Ag7CuNi4Sn4 (Pm), -1% biaxial strain in the (010) plane / DFT (PBE) / cell volume per atom: 16.7 Å3/atom
Na4IrO4 (I4/m), at 5 GPa / PET-OMAD-S (machine-learned potential) / min. optical phonon freq. at Γ (imag. as negative): 170.4 1/cm
Ti5CN4 (C2/m), -3% biaxial strain in the (001) plane / GFN1-xTB (tight binding) / ΔE vs. the undeformed cell: 21.87 meV/atom / mean biaxial stress (tension positive): -13.14 GPa
ZrTi2VSi4 (Pmmm), at 5 GPa / r2SCAN meta-GGA / electronic density of states near the Fermi level (within about 0.2 eV): 0.505 states/eV per atom
BaLaCo2O6 (P4/mmm), spins alternating (001) planes / DFT (PBE) (remark: doubtful) / maximum local spin moment: 1.611 μ_B
NiAs-type MnSe, +1% uniaxial strain along [1-100] / PET-OMat-S (machine-learned potential) / cell volume per atom: 19.3 Å3/atom; vs experiment: unstrained MnSe (P63mc): volume = 24.70 Å³/atom (diffraction)
PtPdNi2Si4 (Pm) / LDA+SOC / electronic density of states near the Fermi level (within about 0.2 eV): 0.339 states/eV per atom
YGaN2 (P3m1) / DFT-LDA / formation energy: -1.16 eV per atom
MgS (P63mc) / DFT (PBE) / cell volume per atom: 23.1 Å3/atom; vs experiment: MgS (Fm-3m): volume = 17.61 Å³/atom (diffraction)
GaAl4P5 (Imm2), at 0.5 GPa / DFT (PBEsol) / cell volume per atom: 20.3 Å3/atom
Ba2ZrTiO6 (P4mm), -1% biaxial strain in the (110) plane / DFT (PBEsol) (remark: without LO-TO splitting) / highest Γ-point phonon frequency: 765 1/cm
AgMg (R-3m) / MACE-MPA-0 (machine-learned potential) / stiffness matrix element C44: 23.72 GPa / Voigt-Reuss-Hill Poisson ratio ν_VRH: 0.327 / isotropic aggregate V_P: 3.853 km s⁻¹ / polycrystalline shear wave velocity: 1.952 km s⁻¹ / θ_D from the mean sound velocity: 244.0 K
CoPdPt2Ni4 (Pmmm) / SevenNet-l3i5 (machine-learned potential) / formation energy: -0.07 eV per atom
rutile-type IrO2, +2% uniaxial strain along [001] / DFT (PBE) / a: 4.511 Å / lattice parameter c: 3.254 Å / density: 11.25 g/cm³ / mean nearest-neighbor separation: 1.980 Å / shortest O nearest-neighbour distance: 1.980 Å / first-shell O bond distance (max.): 2.027 Å; vs experiment: unstrained IrO2 (P42/mnm): density = 11.7 g/cm³; unstrained IrO2 (rutile, P42/mnm): a = 4.49, c = 3.14 Å
hexagonal WO3 (P6/mmm) / DFT (PBEsol) / a: 7.403 Å / lattice parameter c: 3.808 Å / density: 6.390 g/cm³ / mean nearest-neighbor separation: 1.905 Å / minimum W–neighbor distance d_min: 1.904 Å; vs experiment: a = 7.298, c = 3.899 Å (powder, diffraction); WO3 (P21/c): density = 7.16 g/cm³
RbInS2 (I-42d), at 1.5 GPa / DFT (PBEsol) / direction-averaged hole mass m_h (harmonic mean): 0.665 m₀